Relaxed structures from a DFT study of Pt on Sr's site in SrTiO3 (Pm-3m)

They can include metastable forms and reference structures, such as a clean host or a free molecule. Learned potentials proposed many of the starting structures, and made any amorphous part.

A periodic cell (O36PtSr11Ti12), relaxed in HSE06:
60
Lattice="3.9067 7.8133 3.9067 3.9067 3.9067 -7.8133 -3.9067 7.8133 -3.9067" pbc="T T T"
Ti 1.867 9.815 -9.833
Ti 1.853 13.623 -9.796
O 0.078 9.664 -9.659
O 2.02 11.722 -9.691
O 2.183 5.93 -7.808
O 2.039 9.743 -7.789
O -1.91 9.753 -7.822
Sr -0.016 11.703 -7.814
Sr 3.87 11.718 -7.819
O 2.049 13.695 -7.785
O -1.864 7.811 -5.9
Ti 1.878 9.75 -5.929
O 0.041 9.755 -5.883
O 1.934 11.723 -5.875
O 0.033 13.713 -5.893
Ti 1.887 13.675 -5.901
O 1.996 15.63 -5.854
O 2.167 3.911 -5.777
Ti 1.924 5.907 -5.82
O 1.989 7.814 -5.846
Ti -2.046 9.719 -5.816
O 3.97 9.821 -5.786
O 3.983 13.63 -5.786
O 3.973 5.962 -5.708
O -1.856 5.828 -3.907
O 1.933 5.885 -3.906
Sr -0.072 7.825 -3.907
Sr 3.868 7.842 -3.892
O 6.058 9.715 -3.895
O -1.9 9.819 -3.9
O 1.935 9.753 -3.895
Sr -0.066 11.706 -3.932
Sr 3.478 11.727 -3.906
Pt 6.255 11.727 -3.887
O 1.949 13.685 -3.915
Sr 3.867 15.592 -3.913
O 0.071 2.057 -2.065
O -1.904 3.892 -1.969
O 2.031 3.931 -1.958
Ti 1.888 5.837 -1.974
Ti 1.862 9.746 -1.981
O 3.987 9.803 -1.98
O -1.921 11.74 -1.951
O 0.051 13.587 -2.033
O 4.001 13.628 -2.023
O 0.045 5.859 -1.939
O 1.996 7.824 -1.933
Ti 5.839 9.709 -1.873
O 0.028 9.767 -1.948
O 1.977 11.707 -1.925
Ti 1.835 13.714 -1.933
Sr -0.013 3.894 -0.042
O 1.965 5.861 0.011
Sr 3.885 7.793 0.015
O 1.963 9.754 0.008
Sr -0.018 11.738 -0.04
Sr 3.868 11.728 -0.035
Ti 1.914 5.792 1.902
O 2.16 7.814 1.916
Ti 1.93 9.838 1.88

A periodic cell (O36PtSr11Ti12, charge +3, net moment 3 μB), relaxed in HSE06 with forces of up to 0.24 eV/Å left:
60
Lattice="3.9067 7.8133 3.9067 3.9067 3.9067 -7.8133 -3.9067 7.8133 -3.9067" pbc="T T T"
Ti 2.015 9.865 -9.668
O -0.016 9.757 -9.552
O 2.147 11.749 -9.518
O 2.091 9.686 -7.817
Sr 0.067 11.728 -7.827
O 1.734 13.731 -7.807
Sr 3.974 15.743 -7.727
O 3.804 4.801 -6.706
O 0.006 9.676 -5.99
Ti -1.82 9.872 -5.979
O 3.92 13.649 -6.006
Ti 1.729 5.868 -5.851
O 5.652 7.688 -5.931
O 1.921 11.706 -5.897
O 5.852 11.664 -5.853
Ti 1.935 13.721 -5.902
O 2.119 7.738 -5.811
Ti 2.047 9.788 -5.802
O 3.899 9.807 -5.755
Ti 5.799 13.685 -5.81
O 1.99 15.601 -5.779
O 0.011 13.691 -5.701
O -0.048 5.987 -5.603
Pt -3.243 8.079 -4.309
O 2.199 5.811 -3.952
Sr 0.034 11.725 -3.964
Sr 3.922 15.657 -3.954
Sr 0.04 3.887 -3.872
O -2.326 6.322 -3.865
Sr 0.1 7.832 -3.855
Sr 3.94 7.856 -3.888
O -1.727 9.627 -3.855
O 5.933 9.652 -3.899
O 1.852 9.822 -3.877
Sr 3.957 11.681 -3.946
O 5.587 13.751 -3.88
O 2.096 13.607 -3.839
O 0.008 5.822 -2.157
O -0.03 13.487 -2.112
O 1.906 7.817 -1.976
O 3.902 9.7 -2.049
Ti 5.971 9.832 -2.03
Ti 1.894 13.574 -2.023
O 1.757 15.622 -1.983
O 1.979 3.88 -1.916
Ti 1.987 5.895 -1.945
Ti 2.106 9.745 -1.878
O 5.671 11.707 -1.921
Ti -1.686 9.796 -1.848
O 2.064 11.769 -1.754
O 0.055 9.93 -1.733
O 0.041 1.811 -1.525
Sr 0.012 3.943 -0.003
O 1.827 5.857 -0.028
Sr 3.924 7.807 -0.019
O 5.708 9.789 0.047
Sr 0.086 7.788 0.078
O 2.173 9.687 0.052
O 2.002 11.712 1.846
Ti 2.001 5.904 1.965

A periodic cell (O36PtSr11Ti12, charge +6), relaxed in HSE06 with forces of up to 0.14 eV/Å left:
60
Lattice="3.9067 7.8133 3.9067 3.9067 3.9067 -7.8133 -3.9067 7.8133 -3.9067" pbc="T T T"
Ti 1.972 9.621 -9.654
O 2.07 15.709 -9.611
O 2.078 7.751 -9.52
O -0.003 9.62 -9.438
Sr 0.064 11.724 -7.873
Sr 3.828 15.587 -7.86
O 2.083 9.994 -7.825
O 1.942 13.521 -7.827
O 1.932 7.843 -6.103
O -0.01 9.819 -5.955
O 5.684 11.785 -6.009
Ti 1.902 13.605 -5.974
O 1.883 15.697 -6.026
O 3.896 6.021 -5.874
Ti 2.004 9.708 -5.885
O -0.031 13.61 -5.853
Ti -1.806 9.879 -5.836
O 3.933 13.796 -5.804
O 1.973 3.981 -5.682
O 3.987 9.717 -5.697
O 2.03 11.75 -5.742
Ti 2.057 5.826 -5.644
O -1.936 7.809 -5.367
O 7.274 12.624 -4.401
Sr 0.06 3.932 -3.982
O 1.887 9.644 -3.953
Sr 0.08 11.747 -3.973
O 1.96 6.028 -3.886
Sr 3.948 7.793 -3.882
O -1.847 10.093 -3.904
Sr 3.951 11.654 -3.939
O 1.927 13.848 -3.9
Sr 3.861 15.623 -3.888
Sr 0.034 7.844 -3.842
O 6.429 10.113 -3.837
O -2.42 7.722 -2.562
O 1.794 3.915 -2.058
Ti 2.04 9.74 -2.09
O 3.893 9.835 -2.108
Ti -1.908 9.936 -2.078
O 1.882 11.739 -2.131
Ti 2.115 13.565 -2.135
O 3.964 13.657 -2.087
O -0.061 5.986 -2.013
Ti 1.959 5.898 -1.909
O -0.06 9.639 -1.922
Ti 5.993 9.749 -1.891
O 0.073 14.029 -1.911
O 2.007 7.816 -1.846
O -0.127 1.751 -1.454
Pt 0.503 14.992 -0.264
Sr -0.008 7.832 -0.069
Sr 3.944 7.801 -0.126
O 2.034 9.942 -0.015
O 1.704 13.451 -0.012
Sr 0.083 3.988 0.062
O 1.982 5.799 0.052
O 5.661 9.638 0.113
Ti 1.797 9.78 1.708
Ti 1.934 5.958 1.927

A periodic cell (O36PtSr11Ti12, charge +6), relaxed in HSE06 with forces of up to 0.14 eV/Å left:
60
Lattice="3.9067 7.8133 3.9067 3.9067 3.9067 -7.8133 -3.9067 7.8133 -3.9067" pbc="T T T"
Ti 1.984 9.571 -9.642
O 2.075 15.714 -9.622
O 2.084 7.732 -9.48
O 0.017 9.641 -9.423
Sr 3.831 15.586 -7.875
O 2.092 9.984 -7.818
Sr 0.052 11.717 -7.826
O 1.925 13.527 -7.827
O 1.917 7.848 -6.093
O 5.669 11.793 -6.02
Ti 1.908 13.599 -5.966
O 1.894 15.71 -6.022
Ti 2.027 9.699 -5.878
O -0.003 9.817 -5.946
O 3.889 6.053 -5.841
Ti -1.796 9.878 -5.835
O -0.035 13.614 -5.847
O 3.919 13.808 -5.824
O 1.979 3.979 -5.679
O 3.988 9.718 -5.684
O 2.022 11.759 -5.745
Ti 2.068 5.826 -5.642
O -1.935 7.781 -5.379
O 7.276 12.716 -4.435
Sr 0.069 3.927 -3.982
Sr 0.069 11.737 -3.963
O 1.949 6.017 -3.877
Sr 0.052 7.842 -3.869
Sr 3.946 7.798 -3.877
O 1.887 9.648 -3.946
O -1.858 10.048 -3.892
Sr 3.951 11.657 -3.943
O 1.941 13.847 -3.913
Sr 3.859 15.623 -3.88
O 6.462 10.108 -3.83
O -2.501 7.743 -2.567
Ti 2.037 9.744 -2.087
O 3.895 9.842 -2.11
Ti -1.923 9.955 -2.052
O 1.88 11.731 -2.138
Ti 2.104 13.558 -2.14
O 3.961 13.645 -2.09
O 1.802 3.912 -2.039
O -0.074 5.987 -2.02
O 0.054 14.02 -1.973
Ti 1.968 5.909 -1.904
O -0.074 9.625 -1.918
Ti 6.004 9.754 -1.901
O 2.005 7.82 -1.848
O -0.107 1.756 -1.525
Pt 0.517 14.962 -0.277
Sr -0.016 7.828 -0.075
Sr 3.953 7.803 -0.123
O 1.957 5.806 0.043
O 2.03 9.95 -0.018
O 1.717 13.425 -0.003
Sr 0.099 3.99 0.086
O 5.672 9.64 0.118
Ti 1.78 9.77 1.703
Ti 1.961 5.977 1.911

A periodic cell (O36PtSr11Ti12, charge +6, net moment 2 μB), relaxed in DD-RSH-CAM:
60
Lattice="3.9067 7.8133 3.9067 3.9067 3.9067 -7.8133 -3.9067 7.8133 -3.9067" pbc="T T T"
Ti 1.962 9.544 -9.64
O 2.07 15.725 -9.636
O 2.078 7.712 -9.49
O 0.039 9.653 -9.452
Sr 3.817 15.599 -7.862
O 2.086 9.94 -7.819
Sr 0.04 11.718 -7.787
O 1.927 13.545 -7.833
Sr 3.995 7.901 -7.719
O 1.913 7.831 -6.05
O 5.649 11.792 -6.011
Ti 1.898 13.639 -5.959
O 1.905 15.693 -6
Ti 2.028 9.731 -5.874
O 0.003 9.811 -5.915
O 3.896 6.047 -5.836
Ti -1.787 9.876 -5.819
O 2.013 11.744 -5.773
O -0.026 13.631 -5.838
O 3.912 13.799 -5.846
O 1.998 3.972 -5.67
O 3.977 9.721 -5.7
Ti 2.073 5.848 -5.62
O -1.917 7.76 -5.381
Sr 0.087 3.915 -3.985
Sr 0.069 11.748 -3.959
O 1.961 6.003 -3.862
Sr 3.941 7.819 -3.863
Sr 0.09 7.85 -3.887
O 1.913 9.667 -3.938
O -1.872 10.032 -3.885
Sr 3.924 11.646 -3.936
O 1.964 13.819 -3.91
Sr 3.847 15.64 -3.879
O 6.408 10.084 -3.83
O -2.505 7.744 -2.554
Ti 2.012 9.745 -2.077
O 3.919 9.837 -2.083
O 1.894 11.726 -2.129
Ti 2.12 13.552 -2.131
O 3.966 13.63 -2.072
O 1.829 3.911 -2.022
O -0.073 5.98 -2.023
Ti -1.934 9.99 -2.034
O 0.043 14.014 -1.986
Ti 1.949 5.909 -1.889
O 2.005 7.823 -1.86
O -0.059 9.645 -1.932
Ti 5.982 9.792 -1.919
O -0.095 1.724 -1.597
Pt 0.513 14.943 -0.318
Sr -0.037 7.83 -0.081
Sr 3.975 7.81 -0.137
O 1.945 5.821 0.041
O 2.024 9.937 -0.028
O 1.707 13.427 -0.01
O 5.711 9.649 0.127
Ti 1.762 9.764 1.686
Ti 1.95 6 1.915
O 3.393 8.815 3.31

A periodic cell (O36PtSr11Ti12, charge +5, net moment 1 μB), relaxed in DD-RSH-CAM:
60
Lattice="3.9067 7.8133 3.9067 3.9067 3.9067 -7.8133 -3.9067 7.8133 -3.9067" pbc="T T T"
Ti 1.951 9.822 -9.667
O 1.974 11.764 -9.469
Sr 0.032 7.854 -7.872
O 1.798 6.046 -7.793
O 1.985 9.679 -7.769
O 1.841 13.811 -7.812
Sr 0.097 11.709 -7.744
O 3.469 4.454 -6.783
O 2.386 3.977 -6.272
Ti -1.857 9.907 -5.974
O -1.865 7.834 -5.941
O 2.038 11.732 -5.913
Ti 1.935 13.644 -5.896
O 3.88 13.789 -5.895
Ti 1.725 6.014 -5.839
O 3.92 9.704 -5.833
O -0.005 9.846 -5.812
Ti 1.998 9.813 -5.799
Ti 5.8 9.782 -5.771
O 5.638 11.727 -5.796
O 0.023 13.581 -5.817
Ti 5.796 13.607 -5.77
O 1.965 7.796 -5.748
O 1.853 15.635 -5.705
O 3.896 17.45 -5.748
Pt -3.159 7.872 -4.525
O 2.171 5.699 -4.075
Sr 3.881 11.694 -3.96
O 1.931 2.148 -3.888
O -2.085 6.288 -3.852
Sr 3.897 7.834 -3.852
O 5.823 9.554 -3.89
O 1.981 9.87 -3.888
Sr 0.029 11.716 -3.923
Sr -0.015 3.93 -3.794
Sr 0.06 7.854 -3.799
O -2.104 9.421 -3.81
O 1.935 13.577 -3.838
O -1.815 3.965 -2.062
O -1.932 11.658 -2.101
O 0.075 5.948 -2.007
O 2.105 7.841 -2.013
Ti 5.935 9.593 -2.007
O 3.97 10.009 -1.956
Ti 1.936 13.575 -2.018
Ti -1.688 9.742 -1.862
O 0.06 9.721 -1.914
Ti 2.116 9.763 -1.867
O 1.87 3.889 -1.807
Ti 1.993 5.904 -1.846
O 1.819 11.788 -1.791
O 3.877 13.56 -1.813
O 0.022 14.073 -1.736
Sr -0.011 3.951 -0.047
O 2.016 5.939 0.016
Sr 0.061 7.777 0.048
O 2.066 9.713 0.022
Sr 3.895 7.812 0.05
Sr 0.092 11.752 0.083
O 3.94 9.443 2.185

A periodic cell (O36PtSr11Ti12, charge +4), relaxed in DD-RSH-CAM with forces of up to 0.19 eV/Å left:
60
Lattice="3.9067 7.8133 3.9067 3.9067 3.9067 -7.8133 -3.9067 7.8133 -3.9067" pbc="T T T"
Ti 1.98 9.798 -9.688
O 2.087 11.759 -9.453
Sr 0.066 11.708 -7.876
O 1.988 9.668 -7.771
O 1.793 13.821 -7.836
O 3.406 4.53 -6.544
Ti -1.849 9.892 -5.962
O 3.852 13.793 -5.956
Ti 1.806 5.926 -5.891
O -1.912 7.848 -5.867
O 2.025 11.726 -5.92
Ti 1.947 13.665 -5.922
O 2.077 7.741 -5.785
O 3.937 9.721 -5.847
Ti 5.837 9.737 -5.82
O 0.001 9.785 -5.803
Ti 2.02 9.807 -5.825
O 5.635 11.746 -5.815
O 0.02 13.588 -5.819
Ti 5.798 13.58 -5.777
O -0.012 5.792 -5.718
O 1.854 15.639 -5.724
O 3.898 17.463 -5.736
Pt -3.224 7.916 -4.453
O 2.129 5.726 -4.008
Sr 0.062 11.716 -3.957
Sr 3.916 15.668 -3.967
Sr 3.889 7.85 -3.862
O 5.826 9.549 -3.894
O 1.99 9.855 -3.9
Sr 3.932 11.691 -3.945
O 5.609 13.866 -3.934
O 1.911 2.097 -3.849
Sr 0.018 3.922 -3.825
O -2.118 6.311 -3.817
Sr 0.092 7.815 -3.842
O -2.148 9.448 -3.762
O 1.934 13.611 -3.824
O 6.069 11.748 -2.257
O -1.82 3.983 -2.095
O -1.889 11.693 -2.1
O 0.082 5.917 -2.014
O 2.09 7.838 -2.011
Ti 5.946 9.649 -2.043
O 3.96 9.989 -1.956
Ti 1.962 13.603 -2.002
Ti 2.012 5.89 -1.906
Ti -1.677 9.707 -1.861
O 0.075 9.75 -1.924
Ti 2.115 9.761 -1.875
O 1.896 3.878 -1.793
O 1.83 11.81 -1.786
O 0.01 14.088 -1.708
Sr -0.011 3.924 -0.05
O 2.035 5.942 0.019
Sr 0.094 7.753 0.043
Sr 3.911 7.815 0.042
O 2.074 9.716 0.006
Sr 0.083 11.769 0.071
O 3.91 9.48 2.231

A periodic cell (O36PtSr11Ti12, charge +3, net moment 1 μB), relaxed in DD-RSH-CAM with forces of up to 0.10 eV/Å left:
60
Lattice="3.9067 7.8133 3.9067 3.9067 3.9067 -7.8133 -3.9067 7.8133 -3.9067" pbc="T T T"
Ti 1.992 9.849 -9.71
O -0.011 9.687 -9.569
O 2.115 11.765 -9.514
Sr 0.009 7.855 -7.85
Sr 0.065 11.707 -7.85
O 2.048 9.701 -7.789
O 1.764 13.762 -7.809
O 3.379 4.608 -6.437
O 3.886 13.689 -6.013
Ti 1.785 5.958 -5.86
O 5.697 7.721 -5.939
O -0.013 9.702 -5.907
Ti -1.853 9.866 -5.934
O 1.948 11.726 -5.899
Ti 1.959 13.645 -5.919
O 2.107 7.763 -5.811
Ti 2.044 9.8 -5.828
O 3.903 9.797 -5.779
Ti 5.899 9.763 -5.81
O 5.805 11.684 -5.832
Ti 5.837 13.651 -5.765
O 1.933 15.627 -5.758
O 0.014 13.656 -5.742
O -0.016 5.898 -5.646
Pt -3.317 8.019 -4.306
O 2.168 5.769 -4.002
Sr 3.95 11.708 -3.957
O 1.836 2.035 -3.854
Sr 3.931 7.855 -3.88
O 5.934 9.58 -3.91
O 1.913 9.844 -3.886
Sr 0.029 11.723 -3.942
O 5.551 13.825 -3.924
Sr 0.019 3.915 -3.836
O -2.284 6.252 -3.829
Sr 0.051 7.843 -3.849
O -1.842 9.622 -3.802
O 2.07 13.626 -3.844
O 6.049 11.768 -2.204
O 0.031 5.88 -2.119
O -0.03 13.537 -2.101
O 2.023 7.84 -2.01
Ti 5.969 9.637 -2.015
O 3.983 9.907 -2.033
Ti 1.894 13.599 -2.014
O 1.946 3.883 -1.882
Ti 2.003 5.901 -1.921
Ti -1.669 9.774 -1.874
Ti 2.128 9.78 -1.883
O 1.789 15.63 -1.947
O 0.083 9.87 -1.789
O 2.007 11.777 -1.766
O -0.007 1.82 -1.537
Sr 0.028 3.977 -0.045
O 1.867 5.893 -0.04
Sr 3.907 7.785 0.035
O 2.166 9.697 0.019
Sr 0.105 7.782 0.054
Sr 0.121 11.779 0.065
O 2.041 11.746 1.828

A periodic cell (O36PtSr11Ti12, charge +2, net moment 2 μB), relaxed in DD-RSH-CAM with forces of up to 0.13 eV/Å left:
60
Lattice="3.9067 7.8133 3.9067 3.9067 3.9067 -7.8133 -3.9067 7.8133 -3.9067" pbc="T T T"
O 2.007 7.733 -9.679
O 1.897 15.559 -9.679
Sr 0.013 11.694 -7.953
O 2.031 9.89 -7.928
O 1.775 13.467 -7.937
Sr 3.902 15.592 -7.782
O 3.877 5.651 -6.375
O -0.012 9.677 -6.07
Ti 1.852 5.816 -5.951
O 1.989 7.742 -6.022
Ti -1.812 9.838 -6.002
O 3.882 13.628 -6.049
O 1.916 15.53 -6.012
O 3.882 9.715 -5.867
Ti 2.025 9.754 -5.882
O -0.053 5.867 -5.771
O 1.943 11.667 -5.804
O -0.017 13.603 -5.823
Ti 5.755 13.573 -5.819
Ti 1.915 13.668 -5.827
O 3.862 17.43 -5.776
O -2.113 7.756 -5.437
O 2.1 5.901 -4.009
O 1.865 9.637 -3.965
Sr 3.918 15.576 -3.971
Sr 0.104 7.775 -3.94
Sr 3.901 7.813 -3.913
Pt -3.199 8.487 -3.942
O 5.847 9.741 -3.943
O -1.665 9.967 -3.946
Sr 3.876 11.634 -3.929
Sr 0.093 11.741 -3.948
O 5.511 13.554 -3.948
O 2.002 13.755 -3.928
O -2.114 7.748 -2.464
O 1.904 3.845 -2.151
O -0.017 5.863 -2.103
O 3.876 9.686 -2.066
Ti 5.922 9.778 -2.083
O 1.954 11.652 -2.095
O -0.029 13.537 -2.085
Ti -1.941 5.725 -2.004
Ti 1.973 5.856 -1.992
O 1.952 7.758 -1.933
Ti 2.046 9.711 -1.936
Ti -1.807 9.853 -1.897
O 5.759 11.631 -1.857
Ti 1.912 13.544 -1.865
O -0.003 9.694 -1.805
O -0.023 1.755 -1.49
O 1.89 5.729 -0.067
Sr 3.917 11.687 -0.059
Sr 0.02 3.962 -0.012
Sr 0.032 7.741 0.004
Sr 3.893 7.746 -0.015
O 5.684 9.538 0.045
O 2.129 9.776 0.012
O 1.891 13.309 -0.036
O 1.879 7.741 1.804
Ti 2.023 5.885 1.951

A periodic cell (O36PtSr11Ti12, charge +2), relaxed in DD-RSH-CAM with forces of up to 0.18 eV/Å left:
60
Lattice="3.9067 7.8133 3.9067 3.9067 3.9067 -7.8133 -3.9067 7.8133 -3.9067" pbc="T T T"
O 2.001 7.741 -9.698
O 1.899 15.539 -9.715
Ti 2.059 13.723 -9.645
O 2.014 9.886 -7.93
Sr 0.013 11.696 -7.941
O 1.799 13.475 -7.886
Sr 3.927 15.596 -7.779
O 3.908 5.651 -6.292
Ti -1.856 9.812 -6.068
O 1.984 7.732 -6.019
O -0.037 9.675 -6.033
O 3.893 13.624 -6.021
O 1.919 15.53 -6.01
Ti 1.887 5.83 -5.934
O 3.875 9.716 -5.863
Ti 2.014 9.768 -5.858
O -0.041 5.856 -5.789
O 1.937 11.659 -5.791
O -0.019 13.599 -5.807
Ti 5.793 13.581 -5.812
Ti 1.928 13.683 -5.808
O 3.864 17.445 -5.801
O -2.115 7.778 -5.514
O 2.1 5.884 -4.007
O 1.855 9.632 -3.971
O 5.856 9.736 -3.957
O -1.838 9.82 -3.95
O 5.581 13.557 -3.956
Sr 3.948 15.578 -3.972
Sr 0.089 7.759 -3.934
Sr 3.893 7.826 -3.904
Pt -3.17 8.504 -3.943
Sr 0.077 11.726 -3.937
Sr 3.894 11.658 -3.92
O 2.006 13.761 -3.926
O -2.108 7.774 -2.387
O 1.904 3.83 -2.123
O -0.019 5.856 -2.102
O 3.87 9.694 -2.084
Ti 5.93 9.785 -2.089
O 1.947 11.657 -2.099
O -0.031 13.541 -2.09
Ti -1.934 5.752 -1.993
Ti 1.982 5.854 -1.976
O 1.951 7.752 -1.933
O -0.025 9.693 -1.853
Ti 2.041 9.72 -1.928
O 5.771 11.629 -1.882
Ti 1.919 13.567 -1.874
O 0.01 1.762 -1.594
O 1.881 5.723 -0.065
Sr 3.911 11.708 -0.065
Sr 0.001 3.941 -0.011
Sr 0.044 7.741 0.018
Sr 3.894 7.755 0.001
O 5.705 9.561 -0.016
O 2.109 9.779 -0.011
O 1.897 13.362 -0.049
O 1.896 7.737 1.806
Ti 2.018 5.873 1.947

A periodic cell (O36PtSr11Ti12, charge +1, net moment 1 μB), relaxed in DD-RSH-CAM with forces of up to 0.23 eV/Å left:
60
Lattice="3.9067 7.8133 3.9067 3.9067 3.9067 -7.8133 -3.9067 7.8133 -3.9067" pbc="T T T"
O 1.986 7.776 -9.676
O 2.025 9.923 -7.916
Sr 0.019 11.739 -7.936
O 1.792 13.526 -7.904
Sr 3.912 15.628 -7.766
O 3.878 5.694 -6.277
O -0.028 9.712 -6.056
O 1.979 7.785 -6.016
Ti -1.848 9.861 -5.979
O 3.874 13.665 -6.022
O 1.908 15.575 -5.992
Ti 1.904 5.854 -5.912
Ti 2.006 9.787 -5.855
O 3.869 9.754 -5.852
O -0.05 5.896 -5.769
O 5.784 7.778 -5.762
O 1.932 11.705 -5.793
Ti 5.815 13.626 -5.775
Ti 1.94 13.707 -5.817
O 3.852 17.472 -5.762
O -2.117 7.797 -5.509
O 2.091 5.945 -4.008
O 1.85 9.668 -3.962
Sr 0.064 7.822 -3.919
Sr 3.901 7.854 -3.885
Pt -3.206 8.516 -3.932
O 5.836 9.776 -3.927
O -1.688 10.006 -3.941
Sr 3.882 11.691 -3.9
Sr 0.08 11.769 -3.927
O 5.545 13.598 -3.942
O 2 13.79 -3.918
Sr 3.928 15.612 -3.949
O -2.111 7.793 -2.371
O 1.895 3.884 -2.145
O -0.025 5.895 -2.093
O 3.863 9.723 -2.056
O 1.944 11.688 -2.086
O -0.042 13.569 -2.074
Ti -1.942 5.811 -1.987
Ti 5.916 9.815 -2.042
O 3.88 5.831 -1.906
Ti 1.979 5.891 -1.949
O 1.939 7.792 -1.922
Ti 2.026 9.762 -1.904
Ti -1.849 9.865 -1.893
Ti 1.921 13.624 -1.852
O -0.021 9.731 -1.807
O 5.747 11.67 -1.843
O -0.021 1.808 -1.589
O 1.872 5.757 -0.059
Sr 0.022 3.962 0.001
Sr 0.03 7.796 0.03
Sr 3.905 7.799 0.04
O 5.696 9.598 0.032
O 2.103 9.818 0.005
Sr 3.905 11.737 -0.036
O 1.893 13.376 -0.03
O 1.871 7.774 1.816
Ti 2.014 5.916 1.988

A periodic cell (O36PtSr11Ti12), relaxed in DD-RSH-CAM:
60
Lattice="3.9067 7.8133 3.9067 3.9067 3.9067 -7.8133 -3.9067 7.8133 -3.9067" pbc="T T T"
Ti 1.871 9.812 -9.827
Ti 1.859 13.625 -9.795
O 0.077 9.664 -9.661
O 2.018 11.721 -9.695
O 2.159 5.92 -7.807
O 2.031 9.748 -7.787
O -1.907 9.753 -7.823
Sr -0.019 11.702 -7.82
Sr 3.865 11.718 -7.82
O 2.036 13.693 -7.786
O 0.098 5.827 -5.909
O -1.871 7.812 -5.902
O 0.045 9.754 -5.878
Ti 1.884 9.752 -5.924
O 1.94 11.723 -5.872
O 0.036 13.708 -5.885
Ti 1.892 13.677 -5.899
O 1.993 15.629 -5.855
O 2.148 3.911 -5.791
Ti 1.932 5.916 -5.809
O 1.99 7.815 -5.847
Ti -2.041 9.724 -5.818
O 3.973 9.809 -5.799
O 3.984 13.64 -5.801
O 3.973 5.963 -5.72
O -1.866 5.825 -3.906
O 1.948 5.882 -3.905
Sr -0.075 7.826 -3.904
Sr 3.874 7.843 -3.891
O 6.042 9.717 -3.898
O -1.895 9.819 -3.902
O 1.944 9.755 -3.893
Sr -0.065 11.703 -3.931
Sr 3.467 11.731 -3.901
Pt 6.246 11.723 -3.895
O 1.958 13.686 -3.914
Sr 3.868 15.59 -3.908
O 0.07 2.056 -2.061
O -1.903 3.892 -1.967
O 2.026 3.93 -1.958
Ti 1.895 5.84 -1.969
Ti 1.869 9.745 -1.975
O 3.991 9.795 -1.972
O -1.917 11.739 -1.954
O 0.051 13.589 -2.037
O 0.048 5.86 -1.945
O 1.993 7.823 -1.933
Ti 5.846 9.705 -1.871
O 0.033 9.762 -1.947
O 1.977 11.707 -1.928
Ti 1.838 13.717 -1.928
Sr -0.017 3.887 -0.044
O 1.967 5.856 0.008
Sr 3.887 7.794 0.021
O 1.967 9.759 0.007
Sr -0.019 11.741 -0.041
Sr 3.869 11.732 -0.035
Ti 1.92 5.79 1.898
O 2.141 7.813 1.913
Ti 1.936 9.84 1.878

A periodic cell (O36PtSr11Ti12, charge +3, net moment 3 μB), relaxed in DD-RSH-CAM with forces of up to 0.13 eV/Å left:
60
Lattice="3.9067 7.8133 3.9067 3.9067 3.9067 -7.8133 -3.9067 7.8133 -3.9067" pbc="T T T"
Ti 2.006 9.871 -9.666
O -0.015 9.756 -9.572
O 2.115 11.759 -9.52
Sr 0.02 7.858 -7.864
O 2.071 9.695 -7.811
Sr 0.067 11.723 -7.802
O 1.763 13.734 -7.801
Sr 3.976 15.743 -7.72
O 3.785 4.732 -6.75
O 0.004 9.696 -5.964
Ti -1.825 9.875 -5.979
O 3.922 13.656 -5.983
O 5.671 7.682 -5.926
O 1.931 11.703 -5.889
O 5.834 11.663 -5.858
Ti 1.941 13.72 -5.891
Ti 1.705 5.87 -5.845
O 2.096 7.738 -5.811
Ti 2.04 9.787 -5.803
O 3.898 9.794 -5.769
Ti 5.802 13.68 -5.805
O 1.99 15.602 -5.78
O 0.01 13.686 -5.724
O -0.06 5.98 -5.619
Pt -3.23 8.049 -4.352
O 2.168 5.812 -3.951
Sr 0.039 11.733 -3.962
Sr 0.036 3.893 -3.866
O -2.289 6.3 -3.873
Sr 3.938 7.862 -3.882
O 5.917 9.654 -3.899
O 1.873 9.819 -3.877
Sr 3.954 11.68 -3.947
O 2.074 13.603 -3.851
O 5.607 13.748 -3.872
Sr 0.102 7.832 -3.849
O -1.743 9.624 -3.843
O 0.003 5.839 -2.129
O -0.029 13.504 -2.096
O 1.924 7.818 -1.967
O 3.908 9.709 -2.03
Ti 5.961 9.834 -2.027
Ti 1.89 13.574 -2.031
O 1.787 15.617 -2.016
O 1.974 3.885 -1.909
Ti 1.985 5.899 -1.94
Ti 2.107 9.75 -1.878
O 5.679 11.714 -1.929
Ti -1.667 9.797 -1.834
O 2.053 11.766 -1.767
O 0.072 9.908 -1.742
O 0.051 1.804 -1.551
Sr 0.01 3.959 -0.011
O 1.846 5.86 -0.026
Sr 3.929 7.818 -0.026
O 5.729 9.808 0.048
Sr 0.081 7.782 0.081
O 2.166 9.695 0.056
O 2 11.712 1.86
Ti 1.993 5.905 1.968
